Calculated properties

DFT-LDA gives a sheet of Ge2Si (I4/mmm) (4 layers) a work function of 4.7 eV.

r²SCAN gives B31 MnP(001) surface (11.7 Å slab) a net spin moment of 1.1 μB per atom.

MACE-MPA-0 (machine-learned potential) predicts that rhombohedral Lu<sub>2</sub>PBi (R-3m) (remark: without LO-TO splitting) has a highest phonon wavenumber at q = 0 (without LO–TO splitting) of 260 cm-1.

MACE-MPA-0+D3(BJ) (machine-learned potential) gives spinel CdIn2O4 (Fd-3m) a bulk modulus B<sub>0</sub> of 133 GPa.

GGA-PBEsol gives monoclinic HfTi<sub>5</sub>N<sub>6</sub> (C2/m) a shortest nearest-neighbor distance of 2.061 Å.

EAM (force field) predicts that cubic Ti (Fm-3m) has a cell volume per atom of 18 Å³/atom. When Ti (P63/mmc) is measured, the volume is 17.64 Å³/atom (diffraction).

PBE+D3(BJ) gives a neutral vacancy on the phosphorus sublattice (VP) in GaP (32-site supercell) (remark: doubtful) a total spin moment per cell of 0.330 μB and a highest spin moment of any atom of 0.025 μB.

MACE-MPA-0 (machine-learned potential) gives A15 Nb<sub>3</sub>In a polycrystalline longitudinal sound velocity of 4.647 km/s, a polycrystalline transverse sound velocity of 2.496 km/s and a Debye temperature from elastic constants of 311.4 K.

GGA-PBEsol predicts that germanium at the arsenic position (GeAs) (site 1 of 2) in hexagonal Pd<sub>2</sub>As (16.7% Ge substitution) has a DOS within ~0.4 eV of E<sub>F</sub> of 0.479 states/eV per atom.

rev-vdW-DF2 gives CuZn (R-3m) (remark: doubtful: it includes the strain energy of another functional's geometry) a heat of formation of 0.0 eV atom⁻¹. When CuZn (β′, Pm-3m) is measured, the formation enthalpy is -23.45 kJ/mol (298 K).

r²SCAN+rVV10 predicts that YAgMg (P-62m) (remark: doubtful: it includes the strain energy of another functional's geometry) has a heat of formation of -0.1 eV atom⁻¹.

MACE-MPA-0 (machine-learned potential) predicts that wolframite-type ScTaO4 (P2/c) has a cell volume per atom of 12 Å³/atom.

HSE predicts that a neutral S-on-W antisite in a sheet of WS2 (36-atom cell) has an ionization potential (IP) of 5.6 eV.

GGA-PBEsol predicts that monoclinic Mg<sub>3</sub>MnO<sub>4</sub> (C2/m) has an a of 10.03 Å, a cell parameter along the b axis of 2.999 Å and a lattice parameter c of 5.233 Å.

SCAN predicts that a sheet of Ga6Te3Se2S (remark: doubtful) has an ionization potential (IP) of 5.1 eV.

GGA-PBEsol gives trigonal Rb<sub>2</sub>SnF<sub>6</sub>(10-10) surface (P-3m1) (16.1 Å slab) an ionization potential (IP) of 7.1 eV.

DFT-LDA gives trigonal Sc<sub>3</sub>In<sub>2</sub>GaN<sub>6</sub> (P3m1) a reciprocal of the direction-averaged inverse hole effective mass of 0.589 m_e and an enthalpy of mixing ΔH<sub>mix</sub> from the P3m1 end members ScInN<sub>2</sub> and ScGaN<sub>2</sub> of 15.18 meV atom⁻¹.

GGA-PBE predicts that P substituting for Te in wurtzite MgTe (P63mc) (1 in 18) (remark: doubtful: it includes the strain energy of another functional's geometry) has a substitution energy E<sub>sub</sub> of 2.1 eV.

HSE06@PBE predicts that neutral antisite phosphorus on the aluminum sublattice (PAl) (site 3 of 3) in monoclinic GaAl<sub>3</sub>P<sub>2</sub>As<sub>2</sub> (Pm) (32-site supercell) has a calculated widest gap in the density of states around E<sub>F</sub> of 0.984 eV and a calculated electronic gap between occupied and empty levels of 0.544 eV.

GGA-PBE gives orthorhombic Ni<sub>2</sub>AlAs(010) surface (Pmc2<sub>1</sub>) (16.7 Å slab) a DOS within ~0.2 eV of E<sub>F</sub> of 0.444 states/eV per atom.

SevenNet-l3i5 (machine-learned potential) gives orthorhombic HfTiS<sub>4</sub> (P2<sub>1</sub>2<sub>1</sub>2) a heat of formation of -1.3 eV atom⁻¹.

rev-vdW-DF2 predicts that tetragonal HfNbGe<sub>2</sub>O<sub>8</sub> (P422) has a DOS within ~0.4 eV of E<sub>F</sub> of 0.197 states/eV per atom.

PET-OMat-S (machine-learned potential) gives orthorhombic KC(100) surface (Immm) (4.7 Å slab) an E<sub>surf</sub> of 0.3 J/m2.

DFT-LDA gives oxygen at the nitrogen position (ON) in cubic Sc<sub>3</sub>LaN (Pm-3m) (14.3% O substitution) an a of 4.538 Å, a mean distance between the dopant and its 6 nearest neighbours of 2.280 Å and a relative variation of the volume per atom of -0.038 %.